First-principles data

DFT (PBEsol) predicts that Li3Ti4O9 (Amm2) has a formation energy of -2.83 eV/atom. DFT (r2SCAN) predicts that Ti5Ge3 (No. 193) has a volume of 16.0 Å³/atom. Experiment gives it a volume of 16.06 Å³/atom (diffraction). DFT (r2SCAN) predicts that spinel ZnY2Se4 has a formation energy of -1.76 eV/atom. DFT (r2SCAN) gives Li2NaCl3 (No. 36) a density of 1.74 g/cm³, an energy above competing phases of 33 meV/atom and a cohesive energy of 3.40 eV/atom. DFT (r2SCAN) gives VLa3As5 (No. 193) a magnetic moment of 0.15 μB/atom. r²SCANh predicts that Mg3CrS4 (I4/mcm) has a formation energy of -1.52 eV/atom. DFT (PBE) gives BaI8 (No. 10) a density of 1.11 g/cm³ and a cohesive energy of 1.95 eV/atom. DFT (r2SCAN) predicts that RbSbO3 (No. 143) has a formation energy of -1.71 eV/atom. DFT (r2SCAN) predicts that TlFeSe2 (C2/m) has a largest atomic moment of 3.28 μB, a magnetisation of 0.00 T and a lead of parallel spins over the best other order of -515 meV per magnetic atom. In experiments on it, the ordered moment is 2.1 μB (powder, for Fe, neutron diffraction). r²SCAN+U predicts that NaLa2NiO6 (R-3) has a magnetic moment of 0.10 μB/atom. DFT (r2SCAN) gives FeCo3S8 (No. 148) a largest atomic moment of 2.78 μB, a magnetisation of 0.19 T, a size of the spin polarisation at Fermi level of 92 % and a lead of parallel spins over the best other order of 59 meV per magnetic atom. DFT (PBE) gives MoMgO4 (No. 12) a density of 2.58 g/cm³, an energy above competing phases of -30 meV/atom and a cohesive energy of 5.72 eV/atom. DFT (r2SCAN) gives Mn2NaAsS (No. 107) a formation energy of -0.82 eV/atom. HSE06+D3 predicts that As2O3 (No. 220) has a volume of 15.8 Å³/atom. As measured, As2O3 (P21/c) has a volume of 15.41 Å³/atom (diffraction). DFT (PBE) gives In2BaAs2 (No. 194) a computed band gap of 0.00 eV. DFT (r2SCAN) gives Mn3NaO6 (No. 63) a volume of 12.2 Å³/atom.